Simulation summary

Crystal	Space group	Case	Functional	Result	observed
Ac₂SnO (130) surface	Cmcm	-	r²SCAN	surface energy 0.64 J/m2	-
Ba₃Ti₂O₇	I4/mmm	-	HSE	computed electronic band gap 3.39 eV	-
Cd14SnTe16	I-42m	-	r²SCAN+rVV10	bulk modulus 26 GPa	-
α-lanthanum disulphide	-	-	rev-vdW-DF2	atomic volume 22.8 Å³/atom	LaS2 (Pnma): volume = 22.93 Å³/atom (diffraction)
CsRbNaFeF6	F-43m	-	r²SCAN+U	bulk modulus 45 GPa	-
SrNb2O4	Pbcm	ion: O, by: vacancy, charge: 0, directions: 1	HSE06 (on a learned potential's structures, which DFT didn't relax again where its forces were small, with any size correction from that potential's own relaxations, and in HSE06's lattice)	migration barrier for O by vacancies in a neutral cell along the easiest path, by HSE06 2.55 eV	-
BaScPt3	P-3m1	-	r²SCAN+rVV10	shear modulus 34 GPa; tensile modulus 92 GPa	-
ThSnO2F2	P4mm	-	optB86b-vdW	ρ_calc 6.93 g/cc; decomposition energy ΔE_d (compound minus competing phases) 58 meV per atom	-
FeSiN₂	Cc	-	HSE	computed smallest direct gap 2.27 eV	-
NaTa₁₁B₄Bi₂	Pmmn	-	r²SCAN	net magnetization 0.00 μB/atom	-
BaLaZr₃Os₂SnS (001) surface	P4/nmm	-	r²SCAN	work function 1.73 eV	-
caesium silver bismuth bromide double perovskite	-	-	HSEsol	computed electronic band gap 1.98 eV	band gap = 2.19 eV (double perovskite, earlier high-pressure experiment)